Task: estimate the SevenNet-l3i5 (machine-learned potential) result for YInSi₂O₇ (C2, #5).
Answer: B0 138 GPa

Task: estimate the PET-OMat-S (machine-learned potential) result for RuNi₂Si₆ (P-3m1, #164).
Answer: B0 152 GPa

Task: estimate the PET-MAD-S 1.6 (machine-learned potential) result for cubic GeTe (Fm-3m).
Answer: B0 49 GPa
As measured, GeTe (R3m) has a bulk modulus of 36.7 GPa (resonant ultrasound spectroscopy at room temperature).

Q: What does DFT (PBE) give for Pb₂CdS₃ (P-3m1, #164)?
A: The B0 is 59 GPa.

Task: estimate the PET-OMAD-S (machine-learned potential) result for HfNbSi₄ (F222, #22).
Answer: B0 148 GPa

Task: estimate the PET-MAD-S 1.6 (machine-learned potential) result for In₄PAs₃ (Pc, #7).
Answer: B0 58 GPa

Task: estimate the SevenNet-l3i5 (machine-learned potential) result for Li₂SrTaNbO₇ (Cmmm, #65).
Answer: B0 109 GPa

Q: What does DFT (PBEsol) give for t-Te?
A: The B0 is 37 GPa.
Experiment gives it a bulk modulus of 23 GPa (measurement temperature between 1 and 300 K).

Task: estimate the revPBE+D3 result for chalcopyrite MgSiAs2 (I-42d).
Answer: B0 63 GPa

Q: What does DFT (PBE) give for Cu₂InAlO₄ (P-3m1, #164)?
A: The B0 is 138 GPa.

Q: What does PET-OMat-S (machine-learned potential) give for AuPO₂ (R-3m, #166)?
A: The B0 is 112 GPa.

Task: estimate the DFT (PBE) result for cubic RbPbI₃ (Pm-3m, #221).
Answer: B0 15 GPa

Task: estimate the PET-OMat-S (machine-learned potential) result for ScIn₃B₃ (R3m, #160).
Answer: B0 58 GPa

Q: What does DFT (PBE) give for CuBiO₃ (R-3c, #167)?
A: The B0 is 94 GPa.

Q: What does PET-MAD-S 1.6 (machine-learned potential) give for open-framework Si (Si24) (Cmcm, #63)?
A: The B0 is 78 GPa.
As measured, it has a bulk modulus of 91 GPa (powder, synchrotron X-ray diffraction in a diamond anvil cell).

Q: What does DFT (PBEsol) give for Ba2Ag2PAs (P-6m2)?
A: The B0 is 56 GPa.

Task: estimate the SevenNet-l3i5 (machine-learned potential) result for NaLiSe₂ (P6₃/mmc, #194).
Answer: B0 22 GPa

Task: estimate the rigid-ion Morse (force field) result for bunsenite (NiO) (remark: not the ground state).
Answer: B0 195 GPa
Measurements on NiO (Fm-3m) find a bulk modulus of 191 GPa.

Q: What does SevenNet-l3i5 (machine-learned potential) give for In3AlGaN2Sb3 (Cm) (remark: doubtful: it relaxed to a cell whose proportions differ from the given one's by over 8%)?
A: The B0 is 37 GPa.

Q: What does PET-OMat-S (machine-learned potential) give for Hf5NbN6 (C2/m)?
A: The B0 is 260 GPa.

Task: estimate the DFT (PBE) result for InAlSb2 (R3m).
Answer: B0 42 GPa

Task: estimate the SevenNet-l3i5 (machine-learned potential) result for Ru3CoAl6 (P3m1).
Answer: B0 136 GPa

Q: What does DFT (PBE) give for CsKNiF₆ (F-43m, #216)?
A: The B0 is 16 GPa.

Task: estimate the r2SCAN meta-GGA result for Sn₃CO₈ (C2, #5).
Answer: B0 128 GPa